First-principles data

[rVV10] K (Im-3m): vL = 2.49 km/s, transverse sound speed cT = 1.14 km/s, θ_Debye = 86.5 K; vs observed: longitudinal speed of sound 2600 m/s, or 2.6 km/s (bcc, 293 K), transverse speed of sound 1230 m/s (bcc), Debye temperature 91 K (calorimetric, limit T to 0 K)
[PBE+D3] face-centered tetragonal indium (remark: in the listed cell's axes, as a mean over any domains of the calculated Fm-3m structure; from a calculation that gave no moduli): c11 = 50.5 GPa, c12 = 33.7 GPa, c13 = 42.8 GPa, c33 = 41.4 GPa, c44 = 8.4 GPa, c66 = -0.7 GPa; vs observed: C11 44.5 GPa (single crystal, 293 K), C12 40.1 GPa (body-centered tetragonal, single crystal, 298 K, adiabatic), C13 41.51 GPa (tetragonal, single crystal, 300 K, adiabatic), C33 45.15 GPa (bct, single crystal, 300 K), C44 6.6 GPa (tetragonal), C66 12.2 GPa (tetragonal, single crystal, 300 K, adiabatic)
[optB86b-vdW] α-Ta5Si3 (I4/mcm): E_form = -0.60 eV per atom; vs observed: formation enthalpy -335 kJ/mol (298 K)
[revPBE+D3] atokite (SnPd3): E_form = -0.57 eV per atom
[BLYP] barium manganese fluoride (#36): E_form = -3.26 eV per atom
[r2SCAN] LaRu4Sb12 (Im-3): length of lattice vector a = 9.337 Å; vs observed: a = 9.277 Å (single crystal)
[B3LYP] ZrGeTe4 (#36) (remark: it relaxed far from the starting structure): length of lattice vector a = 4.097 Å, lattice parameter b = 30.161 Å, lattice parameter c = 11.349 Å; vs observed: a = 3.986, b = 15.95, c = 11.021 Å (orthorhombic layered, single crystal XRD, on the paper's own axes)
[SCAN] Ni3Sn-type LaAl3 (P63/mmc): length of lattice vector a = 6.702 Å, lattice parameter c = 4.573 Å; vs observed: a = 6.667, c = 4.616 Å (Ni3Sn type, X-ray powder diffraction)
[r2SCAN+rVV10] pyrite-type nickel disulfide (#205): cohesive energy (Ec) = 4.15 eV per atom
[r2SCAN, corrected for spin-orbit coupling] AuCdCsS2 (#67): E_form = -0.88 eV per atom
[revPBE] β-strontium cyanamide: V/N = 18.1 A^3/atom; vs observed: volume 17.12 Å³/atom (293 K, diffraction)
[HSEsol] orthorhombic LaGaO3 (Pnma): E_form = -2.91 eV per atom
[r2SCAN] Ba4Au3Ge20 (Pm-3n): cohesive energy (Ec) = 3.91 eV per atom
[PBE+D3] Co2Al5 (P63/mmc): V/N = 13.3 A^3/atom; vs observed: volume 13.67 Å³/atom (diffraction)
[mBJ] bismuth zinc oxyborate (#32), on the r2SCAN structure: computed smallest direct gap = 4.03 eV
[PBE+D3] BiSbTeSe2 (R3m): ε_inf = 31.3; vs observed: BiSbTeSe2 (alloy, R-3m): electronic permittivity 35 (in the basal plane, infrared reflectance and interference fringes)
[vdW-DF2] cubic cobalt diselenide: length of lattice vector a = 6.140 Å; vs observed: a = 5.859 Å
[BEEF-vdW] Ti3SiC2 (P63/mmc): V/N = 12.0 A^3/atom; vs observed: volume 12.06 Å³/atom (diffraction)
[HSE06+D3] chalcocyanite (copper sulfate): m_spin(Cu) = 0.80 Bohr magnetons; vs observed: ordered moment 0.83 μB (for Cu, 4.2 K)
[MS2] ZnTmCsTe3 (#63): E_form = -1.11 eV per atom
[evGW0] layered lithium cobalt oxide, on the r2SCAN+U structure: computed smallest direct gap = 3.44 eV
[HSE06] Cu2SrO2 (#141), on the r2SCAN structure: computed smallest direct gap = 3.19 eV; vs observed: band gap 3.3 eV (298 K)
[vdW-DF3-opt2] Cs2Sb (#62): length of lattice vector a = 16.001 Å, lattice parameter b = 6.299 Å, lattice parameter c = 11.105 Å; vs observed: a = 15.985, b = 6.319, c = 10.995 Å (diffraction, on the paper's own axes)
[rev-vdW-DF2] Al3Pt2 (#164): E_form = -1.00 eV per atom; vs observed: formation enthalpy -475 kJ/mol (quoted from the de Boer and Pretorius compilations)